Calculated properties

crystal & symmetry & case & measured & method & remark & result \\
\hline
monoclinic ordered YSc1.5In0.5N3 & Pm, #6 & neutral In_Sc defect (site 2 of 3), supercell of 24 atoms & - & HSE06 & - & computed widest gap near the Fermi level 1.840 eV; computed gap between filled and empty levels 1.840 eV \\
cubic potassium lithium gallium fluoride (K2LiGaF6) & Fm-3m, #225 & Ge_Ga defect, 1 in every 4 substituted & - & PBEsol+D3(BJ) & - & computed widest gap near the Fermi level 4.099 eV; computed gap between filled and empty levels 0.439 eV \\
Cs2ScCoBr6 & P-3m1 & - & - & B3LYP & - & computed widest gap near the Fermi level 2.517 eV; computed gap between filled and empty levels 2.517 eV; largest spin moment on one atom 1.928 μB \\
3R-AgInO2 & - & Ca_In defect, 1 in every 7 substituted & undoped AgInO2 (3-layer polytype, R-3m): band gap = 2.05 eV (powder, diffuse reflectance) & TM & - & computed widest gap near the Fermi level 0.808 eV; computed gap between filled and empty levels 0.000 eV \\
tetragonal H4NI & P4/nmm, #129 & Te_I defect, 1 in every 8 substituted & - & HSE06+D3 & - & computed widest gap near the Fermi level 2.410 eV; computed gap between filled and empty levels 1.262 eV; net spin moment of the cell 1 μB; largest spin moment on one atom 0.567 μB \\
CdHg2Te3 & Pmm2 & - & - & HISS+SOC & - & computed widest gap near the Fermi level 0.453 eV; computed gap between filled and empty levels 0.453 eV \\
tetragonal strontium chromium fluoride (SrCrF4) & I4/mcm, #140 & O_F defect, 1 in every 16 substituted & - & DD-r2SCANH & - & computed widest gap near the Fermi level 6.017 eV; computed gap between filled and empty levels 6.017 eV; net spin moment of the cell 15 μB; largest spin moment on one atom 3.322 μB \\
monoclinic ordered Sr0.75Ca0.25HfO3 & Pm, #6 & Ta_Hf defect (site 1 of 2), 1 in every 8 substituted & - & B3LYP & - & computed widest gap near the Fermi level 4.234 eV; computed gap between filled and empty levels 1.332 eV; net spin moment of the cell 1 μB; largest spin moment on one atom 0.448 μB \\
tetragonal magnesium gallium tin nitride (MgGa2SnN4) & I-42m, #121 & Nb_Sn defect, 1 in every 4 substituted & - & HSE06 & - & computed widest gap near the Fermi level 2.475 eV; computed gap between filled and empty levels 0.000 eV \\
orthorhombic Al7P6As & Imm2, #44 & neutral Al_P defect (site 2 of 3), supercell of 28 atoms & - & HSE06 & doubtful: the moment doesn't fit the electron count, so bands are partly filled on this k-mesh & computed widest gap near the Fermi level 0.209 eV; computed gap between filled and empty levels 0.000 eV; net spin moment of the cell 1 μB; largest spin moment on one atom 0.090 μB \\
V2O5 & P-1 & - & V2O5 (Pmmn): optical gap = 2.31 eV (powder, diffuse reflectance) & DD-PBE0 & - & computed widest gap near the Fermi level 3.507 eV; computed gap between filled and empty levels 3.507 eV \\
tetragonal barium aluminum telluride (BaAl2Te4) & P4/nbm, #125 & - & - & rVV10 & - & computed widest gap near the Fermi level 1.355 eV; computed gap between filled and empty levels 1.355 eV \\
monoclinic cesium thallium indium iodide (CsTlIn2I4) & P2/m, #10 & K_Cs defect, 1 in every 4 substituted & - & RS-DDH & - & computed widest gap near the Fermi level 3.079 eV; computed gap between filled and empty levels 3.079 eV \\
scheelite-type ScVO4 & I41/a & - & ScVO4 (I41/amd): optical gap = 3.49 eV (77 K, lowest band of the luminescence excitation spectrum) & r2SCAN+D3(BJ)-ATM & - & computed widest gap near the Fermi level 2.776 eV; computed gap between filled and empty levels 2.776 eV \\
α-BaZrP2O8 & C2/m, #12 & N_O defect (site 3 of 3), 1 in every 24 substituted & - & HSE06 & - & computed widest gap near the Fermi level 2.788 eV; computed gap between filled and empty levels 2.647 eV; net spin moment of the cell 1 μB; largest spin moment on one atom 0.571 μB \\
tetragonal ordered Cd0.625Hg0.375Te & P-4, #81 & neutral Vac_Cd defect (site 2 of 4), supercell of 32 atoms & - & HSE06 & - & computed widest gap near the Fermi level 0.935 eV; computed gap between filled and empty levels 0.000 eV \\